Benchmark for LaCo8P5 (Pmmn)

Volume: measured: 12.60 Å³/atom (diffraction) | calculated: DFT (r2SCAN) 12.25 Å³/atom